DFT results

Formula; Symmetry; Case; Method; Volume [Å³ per atom]; observed
rhombohedral Sr2STe; No. 166; -; PBEsol; 31.0; -
cubic calcium indate (CaIn2O4); No. 227; -3.6% biaxial strain in the (001) plane; SevenNet-0 (machine-learned potential); 14.4; -
phi-AgIn2; -; -; r²SCAN; 22.4; volume = 22.17 Å³/atom (diffraction)
trigonal Ta4W5; No. 164; -; PET-OMat-S (machine-learned potential); 17.0; -
Cs3P; P6/mmm; -; PBEsol; 60.7; -
monoclinic Ga4SnGe3Se4; No. 8; -; rVV10; 26.5; -
rhombohedral AlB4As5; No. 160; -; PET-OMat-S (machine-learned potential); 15.6; -
tetragonal K2Li2SeTe; No. 99; -2.4% uniaxial strain along [110]; PET-OMat-S (machine-learned potential); 27.3; -
trigonal Ge3C; No. 156; -0.8% biaxial strain in the (10-10) plane; GFN1-xTB (tight binding); 18.4; -
ScNi2In; Immm; -; r2SCAN+rVV10; 14.9; -
tetragonal cadmium selenide (CdSe); No. 136; -; HSE06; 30.5; CdSe (P63mc): volume = 28.05 Å³/atom (diffraction)
trigonal LaInGa; No. 156; -; AM05; 25.7; -
NbRuNiAl; I-4m2; at 4 GPa; HSE03+SOC; 13.6; -
orthorhombic In4AsP2Te; No. 65; -; HSE06; 23.2; -
rhombohedral PdPtBr6; No. 148; -; r²SCAN; 25.6; -
2H-tantalum ditelluride; No. 194; -; r2SCAN+rVV10; 27.1; TaTe2 (C2/m): volume = 26.32 Å³/atom (diffraction)
hexagonal ZrMoP; No. 189; -; LDA; 15.4; -
Na3AgCl3Br; Pm-3m; -; OFR2; 21.8; -
trigonal Hf2ZrSeTe5; No. 156; at 8 GPa; SCAN+rVV10; 24.6; -
rhombohedral Mg3ZnSe4; No. 166; at 7.5 GPa; PET-OMat-S (machine-learned potential); 18.6; -
rhombohedral MgZn4S3Se2; No. 160; +2.4% uniaxial strain along [1-100]; PBEsol; 21.3; -
CdY3N; Pmmm; -; LDA; 21.0; -
monoclinic titanium dioxide (TiO2); No. 12; -; PET-OMat-S (machine-learned potential); 12.0; TiO2 (P42/mnm): volume = 10.41 Å³/atom (diffraction)
WC-type molybdenum phosphide; -; -1.5% biaxial strain in the (11-20) plane; HSE06; 13.8; unstrained MoP (P-6m2): volume = 14.35 Å³/atom (diffraction)
tetragonal ZnBe4SSe4; No. 119; -; PBEsol; 17.3; -
B3 magnesium telluride; -; -; PET-MAD-S 1.6 (machine-learned potential); 33.7; MgTe (P63mc): volume = 32.42 Å³/atom (diffraction)
orthorhombic Al4NAs3; No. 25; -; HSE03; 19.0; -
orthorhombic Ag2HgSiS2Te2; No. 42; -; HSE12+SOC; 27.3; -
2H delafossite silver aluminate; -; -; MACE-MPA-0 (machine-learned potential); 11.5; volume = 11.09 Å³/atom (diffraction)
orthorhombic tin dioxide (SnO2); No. 61; -; SevenNet-l3i5 (machine-learned potential); 11.5; SnO2 (P42/mnm): volume = 11.91 Å³/atom (diffraction)
LaPdGa2Si; Imm2; -; vdW-DF3-opt2; 18.9; -
cubic Ba2TiSnO6; No. 225; at 3 GPa; CAM-B3LYP; 13.2; -